Computed values

Within MACE-MPA-0 (machine-learned potential), the (110) surface of Co2Pd2Ni in I4mm (3.7 Å film) is found to have a surface energy of 1.86 J/m².
Pd substituting for Cu in Cu6SnWSe8 in F-43m (1 in 24) was studied in DFT-HSE06, where its calculated widest gap near the Fermi level equals 0.591 eV and its calculated gap between filled and empty levels equals 0.000 eV.
Within DFT-HSE06, a (100)-oriented slab of Pd₃W (~9 Å thick ({0001} of the parent hexagonal lattice)) is found to have a work function of 5.10 eV.
Within r2SCAN+rVV10, a Ta_Ni center in B2 MnNi in Pm-3m (site fraction 1/16) (remark: doubtful: it includes the strain energy of another functional's geometry) is found to have a substitution energy of 1.11 eV.
Within r2SCAN+rVV10, a Fe_Ni× center in tetragonal NiPdPtFe in I-4m2 (pure-element reservoirs, 32-atom supercell) (remark: doubtful: it includes the strain energy of another functional's geometry) is found to have a defect formation energy of -0.24 eV.
Within r2SCAN+D3(BJ), a neutral Y vacancy in Y6ZrO12 in R-3 (38-atom cell) is found to have a density of states within about 0.4 eV of the Fermi level of 0.669 states/eV per atom.
A free-standing 2D crystal of monoclinic SnZrSe₄ in P2₁/m (1 layer thick) was studied in HSE06+D3, where its calculated smallest direct gap equals 1.705 eV.
Within GAM, triclinic Mo₈WTa₃ in P1 is found to have a density of states within about 0.4 eV of the Fermi level of 0.477 states/eV per atom.
A S_O center (next to 6 Ca) in tetragonal MgCa₃O₄ in P4/mmm (site fraction 1/16) was studied in DFT-HSE06, where its calculated widest gap near the Fermi level equals 5.014 eV and its calculated gap between filled and empty levels equals 5.014 eV.
A (100)-oriented surface of tetragonal GaZnAu₂Sr in I-4m2 (6.4 Å thick layer) was studied in DFT-HSE06, where its calculated band gap equals 0.00 eV.
Within vdW-DF2, tetragonal Sn₂NiPd in P4mm is found to have a density of states within about 0.4 eV of the Fermi level of 0.482 states/eV per atom.
Within MACE-MPA-0 (machine-learned potential), a (10-10)-oriented surface of hexagonal ZnLaMg in P-62m (6.4 Å thick layer) is found to have a surface energy of 0.89 J/m².
SnSSe in C2/c was studied in HISS (remark: doubtful), where its mean electron mass equals 0.40 electron masses.
A neutral Ga vacancy (site 3 of 4) in Ga2AlPSb2 in P1 (36-atom cell) was studied in DFT-HSE06, where its calculated widest gap near the Fermi level equals 0.387 eV and its calculated gap between filled and empty levels equals 0.000 eV.
Within DFT-r2SCAN, a (001)-oriented surface of orthorhombic VAl₂O₅ in Cmcm (14.3 Å thick layer) is found to have a mean distance to the nearest neighbour of 1.801 Å, a distance between the film's outermost nuclei of 12.64 Å and a shortest distance between two atoms of 1.672 Å.
La2PtPd5 in Pbam was studied in DFT-PBEsol, where its lattice constant a equals 5.876 Å, its lattice constant b equals 11.75 Å and its lattice constant c equals 4.156 Å.
A Vac_Sn× center in monoclinic Hf₅C₃Sn₂ in C2/m (supercell of 30 atoms) was studied in DFT-PBEsol, where its density of states within about 0.4 eV of the Fermi level equals 0.356 states/eV per atom.
Within r2SCAN+rVV10, a Ni_Co center (next to 6 Co, 2 Ge and 3 Si) in trigonal Co₇Ge₃Si in P3m1 (site fraction 1/21) (remark: doubtful: the cells may differ in a second way, such as a distortion that only some of them made, so their differences needn't come from the stated change) is found to have a density of states within about 0.4 eV of the Fermi level of 0.687 states/eV per atom and a spin polarisation near the Fermi level of -35.03 %.
Within r2SCAN+rVV10, a Cu_Co center in monoclinic CoLi₂GeS₄ in Pc (site fraction 1/4) is found to have a net spin moment of the cell of 10 μB and a largest spin moment on one atom of 2.420 μB.
orthorhombic tin telluride (SnTe) in Fmmm was studied in r2SCAN+rVV10, where its density of states within about 0.4 eV of the Fermi level equals 0.245 states/eV per atom.
The (10-10) surface of SrNi3Ge2 in P63/mmc (3.5 Å film) was studied in DFT-HSE06, where its calculated band gap equals 0.00 eV.
Measurements on UNi2 (P63/mmc) find a formation enthalpy of -113.7 kJ/mol (295 K, solution calorimetry in liquid aluminium). Within SevenNet-0 (machine-learned potential), UNi2 in P63/mmc is found to have an energy of formation of -0.27 eV per atom.
A (100)-oriented surface of tetragonal Ni₂Co₅Fe in I4/mmm (8.7 Å thick layer) was studied in DFT-HSE06, where its largest spin moment on one atom equals 3.313 μB.
A (110)-oriented surface of tetragonal AlNiS₂ in I-42d (7.3 Å thick layer) was studied in DFT-r2SCAN (remark: doubtful: it includes the strain energy of another functional's geometry), where its surface energy equals 0.49 J/m².